Simulation summary

Within r²SCAN+D3(BJ), C6H2Br2N2O (P212121) (at 4 GPa) (remark: without LO-TO splitting) is found to have a highest zone-center phonon frequency of 3243 cm⁻¹.
MnCoIn (I4mm) was studied in HSE06, where its density of states within about 0.2 eV of the Fermi level equals 0.215 states/eV per atom, its spin polarisation near the Fermi level equals 9.88 % and its largest spin moment on one atom equals 3.860 μB.
TiSnNbS6 (P-31c) was studied in r²SCAN+rVV10, where its volume equals 21.1 Å³ per atom.
Within EAM (force field), Fe9Co2Pd (P4/mmm) (remark: without LO-TO splitting) is found to have a highest zone-center phonon frequency of 314 cm⁻¹.
SnSSe (Pccm) was studied in r²SCAN+D3(BJ), where its density equals 4.086 g/cm³, its mean distance to the nearest neighbour equals 2.485 Å, its lattice constant a equals 6.263 Å, its lattice constant b equals 9.125 Å and its lattice constant c equals 6.535 Å.
Within r2SCAN, Sn3Pb5O8 (I4mm) is found to have a mean electron effective mass of 0.34 electron masses.
Sc5Ag4Zn (P4/mmm) (-3% uniaxial strain along [110]) was studied in HSE06 (remark: doubtful), where its energy relative to the unstrained cell equals 4.893 meV/atom.
Within PBEsol, MgPb3Se4 (P-43m) (remark: doubtful) is found to have a static dielectric constant of 11.2.
Within rev-vdW-DF2, 2H-WTe2 (P63/mmc) (-1.5% uniaxial strain along [11-20]) is found to have a volume of 25.2 Å³ per atom.
Within r2SCAN, In3Al2B3P8 (P222) (biaxially strained by +2% in the (010) plane, cell otherwise fixed) is found to have a mean electron effective mass of 0.28 electron masses.
Within SevenNet-l3i5 (machine-learned potential), SrMg5Bi4 (P-3m1) is found to have a lowest optical phonon at the zone centre (negative if imaginary) of 23.65 cm⁻¹.
MgY2SiO6 (R-3) was studied in r²SCAN+rVV10, where its volume equals 10.2 Å³ per atom.
p-chloranil (C6Cl4O2) (under 4.5 GPa pressure) was studied in rVV10, where its lowest optical phonon at the zone centre (negative if imaginary) equals 37.21 cm⁻¹.
Within SevenNet-0 (machine-learned potential), MgZnO2 (P3m1) is found to have an energy relative to the C2/m structure of -32.51 meV/atom.
Within PBEsol, Sn3P4 (P-43m) (-0.8% isotropic strain within the (111) plane) is found to have a volume of 23.8 Å³ per atom.
Y3Au2Mg3 (P-62m) was studied in PET-OMat-S (machine-learned potential), where its formation energy equals -0.51 eV per atom.
Within PBEsol, NaLa2TaO6 (P2_1/c) (+2.4% isotropic strain within the (100) plane) (remark: doubtful) is found to have a mean electron effective mass of 1.39 electron masses.
Within r2SCAN, Mo4MnGaSe8 (F-43m) is found to have a net magnetic moment of 0.29 μB per atom.
MgAuB4 (P6/mmm) was studied in LDA, where its density of states within about 0.2 eV of the Fermi level equals 0.294 states/eV per atom.
Cr3HfCN3 (P4/mmm) was studied in HSE06, where its volume equals 10.0 Å³ per atom.
FePt3Co8 (P2/m) was studied in PET-OMat-S (machine-learned potential), where its bulk modulus equals 135 GPa.
Within PBEsol, Cu4ZnAl (C2/m) (remark: without LO-TO splitting) is found to have a highest zone-center phonon frequency of 317 cm⁻¹.
G-phase MnAl12 (under 20 GPa pressure) was studied in r2SCAN, where its density of states within about 0.4 eV of the Fermi level equals 0.214 states/eV per atom.
Hf2VWC4 (C2/m) was studied in SevenNet-0 (machine-learned potential), where its formation energy equals -0.63 eV per atom.
Within PBEsol+DMFT, Ti2Ru2CoCuAl2 (P-4m2) is found to have a largest lasting moment of a d shell in the paramagnet of 0.224 μB, a largest instantaneous moment of a d shell of 1.559 μB and a mass enhancement of the quasiparticles of 1.230.
wurtzite CdO (P63mc) (+1% uniaxial strain along [11-20]) was studied in PBEsol, where its lowest optical phonon at the zone centre (negative if imaginary) equals 54.79 cm⁻¹.
ordered Sr0.5Ca0.5AgO2 (C2/m) was studied in MGGAC, where its computed band gap equals 0.81 eV.
Within PBEsol, ordered Zn0.8Cd0.2S0.8Te0.2 (I4/m) is found to have a formation energy of -0.41 eV per atom.
Within DD-r²SCANH, NaBaTiBiO6 (F-43m) (same cell size and shape as NaSrTiBiO6) is found to have a computed smallest direct gap of 3.020 eV.
C12H10Cl2HgN2O4 (P-1) (at 1 GPa) was studied in rVV10, where its volume equals 10.5 Å³ per atom. In the lab, C12H10Cl2HgN2O4 (P-1) at ambient pressure shows a volume of 11.63 Å³/atom (298 K, diffraction).
Y2SeO5 (Aem2) was studied in r²SCAN+D3(BJ), where its volume equals 14.2 Å³ per atom.
tantalum diarsenide (C2/m) (+3% [010] uniaxial strain, lateral dimensions fixed) was studied in r2SCAN, where its mean distance to the nearest neighbour equals 2.622 Å, its shortest distance from Ta to its first shell of neighbours equals 2.683 Å and its longest distance from Ta to its first shell of neighbours equals 3.525 Å.